Simulation summary

Crystal	Symmetry	System	Method	Volume [Å³ per atom]	lab value
cubic perovskite CsHgF₃	-	-2.4% isotropic strain within the (111) plane	PET-OMat-S (machine-learned potential)	20.0	unstrained CsHgF3 (Pm-3m): volume = 19.09 Å³/atom (diffraction)
SnSi₅	P3m1	+1.5% isotropic strain within the (0001) plane	HSE06	22.7	-
Au2Sn	P4/nmm	-	SCAN+rVV10	19.9	-
TaNi₂B₄	Immm	-	PBEsol	8.5	-
RbZnI3	Cmc21	-	r2SCAN	44.5	-
Cs₂ScO₆Cl	Fm3̄m	-	optB88-vdW	14.6	-
InSnSe₃	P3̄1m	-	rVV10	28.9	-
Sc₄C₃	I4̄3d	-	SevenNet-l3i5 (machine-learned potential)	13.5	-
TaRhNi₄	F4̄3m	-0.75% isotropic strain within the (001) plane	BLYP	12.7	-
MgNb₂Ni₃	P4/mmm	+1.6% isotropic strain within the (001) plane	PBEsol	13.9	-
TaAs₂	P4/nmm	-	mBEEF	17.1	-
BaTa2O6	P-31m	-3% biaxial strain in the (11-20) plane	r2SCAN	15.1	-
chalcopyrite ZnSnN2	I-42d	-1% biaxial strain in the (001) plane	PBEsol	13.3	-
Ga₂AlBAs₄	R3m	-	PET-OMAD-S (machine-learned potential)	20.4	-
ScInAl₂N₄	R3m	-	LDA	9.9	-
Mg₄ZnSn	P4/mmm	-	rMS-RPBEl	24.8	-